{"compound": "Ba3CrO6", "space_group": "Cmc21", "method": "r2SCAN", "shear modulus [GPa]": 16, "Young's modulus [GPa]": 41}
{"compound": "Nb5Te4", "space_group": "I4/m", "method": "LDA", "shear modulus [GPa]": 50, "Young's modulus [GPa]": 130}
{"compound": "ScAsTe", "space_group": "P4/nmm", "method": "r²SCAN+D4", "shear modulus [GPa]": 41, "Young's modulus [GPa]": 103}
{"compound": "Cu2MgSiTeSe3", "space_group": "Cm", "method": "r²SCAN+rVV10", "shear modulus [GPa]": 25, "Young's modulus [GPa]": 66}
{"compound": "La8Zn7GeC8", "space_group": "Cm", "method": "r2SCAN", "shear modulus [GPa]": 27, "Young's modulus [GPa]": 71}
{"compound": "NbV2P", "space_group": "Cmcm", "method": "r²SCAN+rVV10", "shear modulus [GPa]": 116, "Young's modulus [GPa]": 296}
{"compound": "Nb2Se", "space_group": "C2/m", "method": "r2SCAN", "shear modulus [GPa]": 59, "Young's modulus [GPa]": 155}
{"compound": "Ti9O2N4", "space_group": "P-3c1", "method": "r2SCAN", "shear modulus [GPa]": 138, "Young's modulus [GPa]": 345}
{"compound": "DyNiGe", "space_group": "Pnma", "method": "r2SCAN", "shear modulus [GPa]": 64, "Young's modulus [GPa]": 161}
{"compound": "magnesioferrite (magnesium ferrite)", "expt.": "MgFe2O4 (alloy, Fd-3m): shear modulus = 80.1 GPa (ultrasonics at 300 MPa)", "method": "r2SCAN", "shear modulus [GPa]": 69, "Young's modulus [GPa]": 183}
{"compound": "K2Sn2S3", "space_group": "P2_1/c", "method": "r²SCAN+rVV10", "shear modulus [GPa]": 10, "Young's modulus [GPa]": 26}
{"compound": "LaMn2Si2", "space_group": "I4/mmm", "method": "r2SCAN", "shear modulus [GPa]": 68, "Young's modulus [GPa]": 161}
{"compound": "Ca2Pt2Sb", "space_group": "C2/c", "method": "r2SCAN", "shear modulus [GPa]": 34, "Young's modulus [GPa]": 90}
{"compound": "Ti6C2N", "space_group": "C2/m", "method": "r2SCAN", "shear modulus [GPa]": 62, "Young's modulus [GPa]": 164}
{"compound": "VMoO2", "space_group": "Pc", "method": "r²SCAN+U+rVV10", "shear modulus [GPa]": 66, "Young's modulus [GPa]": 175}
{"compound": "RbMnGaF6", "space_group": "Pnma", "method": "r2SCAN", "shear modulus [GPa]": 26, "Young's modulus [GPa]": 65}
{"compound": "Cu2SnSe2S", "space_group": "Cc", "method": "r2SCAN", "shear modulus [GPa]": 26, "Young's modulus [GPa]": 70}
{"compound": "In26GaP27", "space_group": "F-43m", "method": "r²SCAN+rVV10", "shear modulus [GPa]": 34, "Young's modulus [GPa]": 89}
{"compound": "LiMgAsO4", "space_group": "Pnma", "method": "r²SCAN+rVV10", "shear modulus [GPa]": 60, "Young's modulus [GPa]": 147}
{"compound": "Th5As4Te", "space_group": "C2/m", "method": "r2SCAN", "shear modulus [GPa]": 43, "Young's modulus [GPa]": 113}
{"compound": "Ga2GeSe", "space_group": "I-42d", "method": "r2SCAN", "shear modulus [GPa]": 36, "Young's modulus [GPa]": 89}
{"compound": "Ba2Mn(AsO4)2", "space_group": "P2_1/c", "method": "r²SCAN+U", "shear modulus [GPa]": 24, "Young's modulus [GPa]": 65}
{"compound": "Ta3Mo2Os", "space_group": "Cmmm", "method": "r2SCAN", "shear modulus [GPa]": 124, "Young's modulus [GPa]": 321}
{"compound": "Rb2LiVO4", "space_group": "Cmc2_1", "method": "r2SCAN", "shear modulus [GPa]": 10, "Young's modulus [GPa]": 26}
{"compound": "Sm2Au2Cd", "space_group": "P4/mbm", "method": "r²SCAN+rVV10", "shear modulus [GPa]": 27, "Young's modulus [GPa]": 73}
{"compound": "ytterbium aluminum borate (YbAl3(BO3)4)", "space_group": "R32", "method": "r2SCAN", "shear modulus [GPa]": 83, "Young's modulus [GPa]": 218}
{"compound": "aluminum monoxycarbide (Al2CO)", "space_group": "P6_3mc", "method": "r²SCAN+rVV10", "shear modulus [GPa]": 138, "Young's modulus [GPa]": 339}
{"compound": "CeNi2Si3", "space_group": "I4/mmm", "method": "PBEsol", "shear modulus [GPa]": 84, "Young's modulus [GPa]": 211}
{"compound": "Co2Ni6Cu3", "space_group": "R-3m", "method": "r2SCAN", "shear modulus [GPa]": 89, "Young's modulus [GPa]": 234}
{"compound": "Zr15TaO32", "space_group": "P1", "method": "r2SCAN", "shear modulus [GPa]": 93, "Young's modulus [GPa]": 242}
{"compound": "Cs2K2Cd3O5", "space_group": "P-1", "method": "r2SCAN", "shear modulus [GPa]": 16, "Young's modulus [GPa]": 43}
{"compound": "Li3MnO3", "space_group": "P4_2/mnm", "method": "r2SCAN", "shear modulus [GPa]": 39, "Young's modulus [GPa]": 101}